Q: What does MACE-MPA-0 (machine-learned potential) give for AlB2-type ZrB2 (P6/mmm) (+1% biaxial strain in the (10-10) plane, other dimensions held) (remark: without LO-TO splitting)?
A: The highest phonon wavenumber at q = 0 (without LO–TO splitting) is 713 1/cm.

Task: estimate the LAK result for tetragonal Au1 Ru1 Sn1 Ti1 (I-4m2).
Answer: N(E) within ~0.2 eV of E_F 0.919 states/eV per atom and mean Fermi velocity ⟨v_F⟩ 2.213 10⁵ m/s

Task: estimate the DFT (PBEsol) result for CsKS (P4/nmm).
Answer: enthalpy of formation -1.1 eV atom⁻¹

Task: estimate the GW (G₀W₀@HSE06) result for tetragonal Ga2 N4 Zn1 Zr1 (I-4).
Answer: theoretical direct band gap 4.332 eV

Q: What does hybrid DFT (HSE06) give for CoSnF6 (R-3)?
A: The magnetization M is 0.4 μ_B/atom.

Q: What does DFT-LDA give for Mg3CdS4 (P-43m) (-1.5% uniaxial strain along [001])?
A: The strain energy is 0.484 meV/atom and the uniaxial stress (tension positive) is -0.439 GPa.

Q: What does DFT-LDA give for cubic Nb1 Ti1 V1 W1 (F-43m) (at 1.5 GPa)?
A: The N(E) within ~0.2 eV of E_F is 1.550 states/eV per atom and the mean Fermi velocity ⟨v_F⟩ is 4.087 10⁵ m/s.

Q: What does AM05 give for trigonal Ni2 Pt1 Ru3 (P3m1)?
A: The enthalpy of formation is 0.1 eV atom⁻¹.

Task: estimate the TPSS result for Ti2Co (I4/mcm).
Answer: N(E) within ~0.2 eV of E_F 1.260 states/eV per atom

Task: estimate the hybrid DFT (HSE06) result for rhombohedral Ca3 O9 Sc4 (R-3).
Answer: theoretical direct band gap 5.321 eV

Q: What does PET-OMat-S (machine-learned potential) give for tetragonal Al2 Co3 W1 (P4/mmm) (-1.5% biaxial strain in the (001) plane) (remark: without LO-TO splitting)?
A: The highest phonon wavenumber at q = 0 (without LO–TO splitting) is 378 1/cm.

Q: What does rSCAN give for SrLaCu2P2 (P-3m1)?
A: The N(E) within ~0.2 eV of E_F is 0.321 states/eV per atom.

Task: estimate the MACE-MPA-0 (machine-learned potential) result for tetragonal Ag1 Ir1 Sc2 (P4/mmm).
Answer: lowest ω_opt(Γ) (< 0 if imaginary) 82.33 1/cm

Q: What does BLYP give for orthorhombic La2 Pt1 Sn3 (Imm2) (remark: doubtful: it includes the strain energy of another functional's geometry)?
A: The enthalpy of formation is -0.6 eV atom⁻¹.

Task: estimate the vdW-DF2 result for YRh2Ga2 (Fmmm).
Answer: N(E) within ~0.4 eV of E_F 0.533 states/eV per atom

Q: What does optB86b-vdW give for monoclinic Ba4 Se8 Si1 Sn1 (Pm)?
A: The m_e* is 0.38 m₀.

Q: What does DD-RSH-CAM give for cubic F6 Mn1 Ti1 (Fm-3m) (+2% uniaxial strain along [111])?
A: The magnetization M is 0.6 μ_B/atom.

Task: estimate the DFT (r2SCAN) result for orthorhombic Au2 Pd3 Zr1 (Cmmm).
Answer: longest Pd–neighbour distance in the first coordination sphere 2.963 angstrom

Task: estimate the HISS result for monoclinic Ba2 O8 Sn3 (C2/m).
Answer: S-wave velocity of the polycrystalline material 2.642 km s⁻¹ and elastic-constant Debye temperature T_D 351.2 K

Q: What does GW (G₀W₀@HSE06) give for trigonal Mg1 S2 Te1 Zn2 (P3m1)?
A: The theoretical energy gap is 2.0 eV.

Q: What does MACE-MPA-0 (machine-learned potential) give for triclinic Li2 Nb5 O16 Ta1 (P1)?
A: The cell volume per atom is 12 Å3/atom.

Q: What does hybrid DFT (HSE06) give for tetragonal Ca1 S5 Sr4 (I4/mmm) (remark: doubtful)?
A: The m_e* is 0.41 m₀.

Q: What does MACE-MPA-0 (machine-learned potential) give for tetragonal Be1 Ge1 N2 (I-42d)?
A: The C44 is 203.9 GPa, the Poisson's ratio from the Hill-averaged bulk and shear moduli is 0.207, the v_L (polycrystal) is 9.001 km s⁻¹, the S-wave velocity of the polycrystalline material is 5.470 km s⁻¹ and the elastic-constant Debye temperature T_D is 850.7 K.

Q: What does HSE06+D3 give for orthorhombic F3 Sb1 (Ama2) (at 0.5 GPa) (remark: doubtful: two programs disagree under rVV10)?
A: The unit cell dimension c is 4.942 angstrom.
In the lab, F3 Sb1 (Ama2) shows a = 7.26, b = 7.46, c = 4.95 Å (single crystal, single-crystal diffraction, on the paper's own axes).

Q: What does HSEsol give for rhombohedral K1 Li1 Na1 P1 (R3m)?
A: The theoretical direct band gap is 0.706 eV.

Task: estimate the PET-OMAD-S (machine-learned potential) result for trigonal Ge1 Te2 Y3 (P-3m1).
Answer: enthalpy of formation -1.3 eV atom⁻¹

Q: What does sX-LDA give for tetragonal Al1 Cu1 S2 (P-4m2) (at 6 GPa)?
A: The theoretical direct band gap is 2.998 eV.
In experiments on Al1 Cu1 S2 (chalcopyrite, I-42d) at ambient pressure, the band gap is 3.5 eV.

Task: estimate the r2SCAN+SOC result for monoclinic La2 Na1 O6 Ta1 (P2_1/c) (-2.4% biaxial strain in the (010) plane).
Answer: cell volume per atom 14 Å3/atom

Task: estimate the DD-RSH-CAM result for monoclinic Br3 Cd1 P1 Zn2 (Pm).
Answer: theoretical direct band gap 3.434 eV

Task: estimate the DFT (PBEsol) result for rhombohedral As2 Ga7 N5 (R3m).
Answer: enthalpy of formation -0.3 eV atom⁻¹

Q: What does DFT (PBEsol) give for hexagonal Cu1 La1 Si1 (P6_3/mmc) (remark: without LO-TO splitting)?
A: The highest phonon wavenumber at q = 0 (without LO–TO splitting) is 293 1/cm.

Q: What does DFT (r2SCAN) give for CsRbZn2Sb2 (P-3m1)?
A: The lattice thermal conductivity (κ_xx + κ_yy + κ_zz)/3 at 300 K is 2.201 W m-1 K-1, the lattice thermal conductivity perpendicular to the c axis at 300 K is 2.890 W m-1 K-1, the phonon thermal conductivity along the c-axis at 300 K is 0.822 W m-1 K-1 and the isotropic average of the lattice thermal conductivity tensor at 300 K in the absence of isotopic disorder is 2.242 W m-1 K-1.